DFT results

Measurements on SnO2 (P42/mnm) find an electron mass of 0.3 m_e (density-of-states). DFT (LDA) predicts that rutile stannic oxide (P4₂/mnm, tetragonal) has a me* of 0.18 mₑ.
mBJ gives tetragonal ordered Ge₀.₅Si₀.₅O₂ (I-4, tetragonal) a me* of 0.72 mₑ.
MS2 gives tetragonal AlB₂N₃ (I-4m2, tetragonal) (-1.6% (001) biaxial strain) a me* of 0.43 mₑ.
rSCAN gives tetragonal Ga₂AlAs₃ (I-4m2, tetragonal) a me* of 0.08 mₑ.
DFT-PBE predicts that trigonal Ga₂AlP₃ (P3m1, trigonal) (remark: doubtful) has a me* of 0.40 mₑ.
DFT (LDA) predicts that orthorhombic SrCaZnN₂ (Cmcm, orthorhombic) (remark: doubtful) has a me* of 1.36 mₑ.
DFT-PBEsol gives rhombohedral YScIn₂N₄ (R3m, rhombohedral) a me* of 0.38 mₑ.
r2SCAN+D3(BJ) predicts that InAl3P4 (P-4m2) (on the lattice of InGa3P4) has a me* of 0.33 mₑ.
DFT-r2SCAN predicts that B6P (R-3m) (+2.4% biaxial strain in the (0001) plane, other dimensions held) has a me* of 0.36 mₑ.
DFT-r2SCAN predicts that c-boron monoarsenide (+1.2% (001) biaxial strain) has a me* of 0.29 mₑ.
DFT-PBEsol gives trigonal ordered AlP₀.₅Sb₀.₅ (P3m1, trigonal) (P = 2 GPa) (remark: doubtful: the gap is so narrow that the bands may be inverted) a me* of 0.17 mₑ.
DFT-PBE gives tetragonal ordered In₀.₅Al₀.₅P (P-4m2, tetragonal) a me* of 0.25 mₑ.
DFT-PBE gives tetragonal ScGaAl₂N₄ (P4mm, tetragonal) (remark: doubtful) a me* of 0.23 mₑ.
Measurements on ZrNiSn (F-43m) find an electron mass of 2.9 mₑ (a density-of-states mass, with all three valleys, at 17 K, by angle-resolved photoemission, on a single crystal doped with antimony). DFT-PBEsol predicts that half-Heusler zirconium nickel stannide has a me* of 0.52 mₑ.
Measurements on unstrained SiC (zincblende, F-43m) find an electron mass of 0.31 m_e. DFT-PBEsol predicts that 3C-carborundum (F-43m, cubic) (+3.6% [001]/[110] shear strain) (remark: doubtful) has a me* of 0.29 mₑ.
Experiment gives unstrained BP (zincblende, F-43m) an electron mass of 0.67 m_e (300 K). DFT (LDA) predicts that wurtzite boron monophosphide (P6₃mc, hexagonal) (+2.4% (11-20) biaxial strain, out-of-plane dimension fixed) has a me* of 0.34 mₑ.
When InP (F-43m) at ambient pressure is measured, the electron mass is 0.08 m_e (300 K). DFT-PBE gives zinc-blende InP (F-43m) (at 2 GPa) a me* of 0.06 mₑ.
DFT (LDA) gives rhombohedral GaAlO₃ (R3m, rhombohedral) (+1% (0001) biaxial strain) (remark: doubtful: it relaxed to a cell whose proportions differ from the given one's by over 8%) a me* of 0.31 mₑ.
DFT-PBEsol gives AlBP2 (P-4m2) a me* of 0.43 mₑ.
rSCAN gives rhombohedral HfSiC₂ (R3m, rhombohedral) (under uniaxial strain of +1% in the [0001] direction) (remark: doubtful) a me* of 0.62 mₑ.
DFT-PBEsol gives trigonal YAlN₂ (P3m1, trigonal) a me* of 0.25 mₑ.
WC gives wurtzite AlN (P63mc) (-1% biaxial strain in the (0001) plane) a me* of 0.30 mₑ.
mBJ gives trigonal MgZn₂Se₂Te (P3m1, trigonal) a me* of 0.23 mₑ.
AM05 predicts that rhombohedral ScY₂GaN₄ (R-3m, rhombohedral) has a me* of 0.30 mₑ.